DFT results

crystal, space group, system, observed, theory, remark, result
Ag2HgSiSe4, I-42m, -, -, "strained cells' levels (r2SCAN, without spin-orbit coupling)", -, electrons' deformation potential 4.8 eV
In8Ba8O19, #8, -, -, r2SCANh, -, volume 17.2 Å³/atom
NiPdF6, R-3, wavelength: 589, -, "HSE06 with independent particles, at long wavelengths", -, long-wave refractive index by independent particles on HSE06's bands 1.86; long-wave birefringence by independent particles on HSE06's bands 0.033
perovskite barium hafnium sulfide, -, temperature: 100, -, PBEsol, -, lattice thermal conductivity along c at 100 K by the Boltzmann equation in PBEsol 4.35 W/(m K)
Zn4O3S, #121, -, -, r²SCAN, without LO-TO splitting, top optical phonon 496 cm-1
LaNb7O19, P321, -, -, the Bethe-Salpeter equation for an X-ray absorption spectrum (on r2SCAN's bands), at one of O's 10 sites, cross-section at the first peak of the O K edge by the Bethe-Salpeter equation 1.96 Mb
AlZn2CuTe4, #82, -, -, r²SCAN, -, density 5.44 g/cm³; energy above competing phases 1 meV/atom; cohesive energy 2.93 eV/atom
Ir2BrCl5, #8, -, -, HSE06, -, calculated least direct gap 3.27 eV
Lu2WO6, P2/c, -, -, "r2SCAN with the gap of HSE06, with independent particles", -, highest principal refractive index at 633 nm 2.24
zircon-type thorium orthogermanate, -, -, volume = 14.24 Å³/atom (diffraction), r2SCAN+rVV10, -, volume 14.3 Å³/atom
Cs2ZrB2O6, #166, -, -, optB86b-vdW, -, density 4.64 g/cm³; energy above competing phases -6 meV/atom
Ba3Sb2P, P-62m, "temperature: 600, carriers: electrons, doping: 19", -, r²SCAN, -, "longitudinal modulus, as AMSET was given it 54 GPa"
T2-Al2MgC2, #164, "temperature: 300, grain: 20, mass of: Mg, mass: 6.0", -, "Boltzmann equation in r2SCAN, with Mg's mass set to 6", -, "share of the lattice thermal conductivity that is tunnelling between modes at 300 K by the Boltzmann equation in r2SCAN, with one element's mass changed 1.94 %; share of the heat-carrying phonons' scattering that is by four-phonon collisions at 300 K by the Boltzmann equation in r2SCAN, with one element's mass changed 5.1 %; free path beyond which half of the heat is carried at 300 K by the Boltzmann equation in r2SCAN, with one element's mass changed 35.5 nm; lattice thermal conductivity along a at 300 K by the Boltzmann equation in r2SCAN, with one element's mass changed 24.70 W/(m K); lattice thermal conductivity along b at 300 K by the Boltzmann equation in r2SCAN, with one element's mass changed 24.70 W/(m K); lattice thermal conductivity along c at 300 K by the Boltzmann equation in r2SCAN, with one element's mass changed 16.86 W/(m K)"
Al2CuAgS4, #121, -, -, r2SCAN's bands fitted to HSE06's (with spin-orbit coupling), -, "band gap of the bands used, in HSE06 with spin-orbit coupling 2.59 eV"
Al3PtLu3Ge2, #189, -, -, "Eliashberg theory (on r2SCAN's linear response, with PBEsol's spin-orbit correction)", -, "Sommerfeld coefficient γ in r2SCAN, with any correction for spin-orbit coupling 13.29 mJ/(mol K²); superconducting temperature by anisotropic Eliashberg theory in r2SCAN, with any correction for spin-orbit coupling 3.6 K; electron-phonon coupling λ 0.62; superconducting temperature by isotropic Eliashberg theory 2.8 K; spread of the superconducting gap over the Fermi surface in r2SCAN, with any correction for spin-orbit coupling 70 %; London penetration depth without defects in r2SCAN, with any correction for spin-orbit coupling 76 nm"
AlGa2InO6, #15, -, -, HSEsol, -, net moment 0.00 μB/atom